DFT results

Compound, Symmetry, Method, Remark, net magnetic moment μ [Bohr magnetons per atom], experimental value
ZnPt5Fe4, "P4/mmm, No. 123", DFT (r2SCAN), -, 1.45, -
SnIrU, "P-62m, No. 189", DFT (r2SCAN), the magnetic order is undecided, 0.00, -
AlTlTe2, "I4/mcm, No. 140", r²SCAN+rVV10, -, 0.00, -
TlMn8Sr8Na7H48, "Imm2, No. 44", DFT (r2SCAN), -, 0.17, -
Al4CoPr2Si2, "I4/mmm, No. 139", DFT (r2SCAN), 4f moments left out, 0.00, -
Ac4GeTe3, "Cmmm, No. 65", r²SCAN+rVV10, -, 0.00, -
PbTe2, "P-3m1, No. 164", r²SCAN+rVV10, -, 0.00, -
CoCaGe2O6, "C2/c, No. 15", r²SCAN+U, -, 0.00, -
V2AgSe4, "P3m1, No. 156", r²SCAN+rVV10, -, 0.00, -
Nb3CoS6, "P6_322, No. 182", DFT (r2SCAN), -, 0.00, -
MgHgSn2S6O24, "R3, No. 146", r²SCANh, -, 0.00, -
HfPt7Ba8Te8O48, "P312, No. 149", r²SCANh, -, 0.00, -
Cr2NdB6, "Immm, No. 71", DFT (r2SCAN), 4f moments left out, 0.00, -
Zr3Cu2Tl2Se8, "C2/m, No. 12", r²SCAN+rVV10, -, 0.00, -
W12Sc11ZnO48, "P1, No. 1", r²SCANh, the magnetic order is undecided, 0.01, -
Al2BaTe2Se2, "Cccm, No. 66", DFT (r2SCAN), -, 0.00, -
V4YGd3O16, "C222, No. 21", r²SCAN+U, the magnetic order is undecided, 0.29, -
AlV72Ge23N24, "Fmm2, No. 42", DFT (r2SCAN), the magnetic order is undecided, 0.01, -
Ti2SnO6, P-31m, hybrid DFT (HSE06), -, 0.00, -
AuSrBaSi3, "Fmmm, No. 69", DFT (r2SCAN), -, 0.00, -
ZrNa2O3, "C2/c, No. 15", hybrid DFT (HSE06), -, 0.00, -
SnTi4O10, "Cmmm, No. 65", DFT (r2SCAN), -, 0.00, -
Ta3Te2, "I4/mmm, No. 139", rev-vdW-DF2, -, 0.00, -
NdSb, Fm-3m, r²SCAN+rVV10, 4f moments left out, 0.00, "saturation moment per atom 1.405 μB (single crystal, in a saturating field, 1.8 K, high-field magnetization)"
Cu2Mg2Ca, "Cmmm, No. 65", DFT (r2SCAN), -, 0.00, -
HfBa2O4, "I4/mmm, No. 139", PBE0, -, 0.00, -
CdLi2SiO4, "Pmn2_1, No. 31", hybrid DFT (HSE06), -, 0.00, -
Al6HfLi, "Fm-3m, No. 225", DFT (r2SCAN), -, 0.00, -
CaSb2H2F14, "P2_1/c, No. 14", DFT (r2SCAN), -, 0.00, -
GdCa2O3, "P-3m1, No. 164", hybrid DFT (HSE06), the magnetic order is undecided, 0.00, -
InBiS2, "P2_1/m, No. 11", r²SCANh, -, 0.00, -
Ga4GeSb2Te, "I-4, No. 82", DFT (r2SCAN), -, 0.00, -